delafossite CuInO2 in R-3m | PBEsol (remark: doubtful) | hole effective mass m_h* harmonically averaged over directions 3.357 m_0
tetragonal PbTiO3 in P4mm | PBEsol | hole effective mass m_h* harmonically averaged over directions 0.478 m_0 | Hill-averaged shear modulus G_H 41.92 GPa | Young's modulus (Voigt–Reuss–Hill average) 105.5 GPa | c11 240.8 GPa | c12 103.3 GPa; vs experiment: Young's modulus = 81 GPa (298 K), C11 = 235 GPa (single crystal, Brillouin scattering), C12 = 97 GPa (perovskite, 300 K, Brillouin scattering)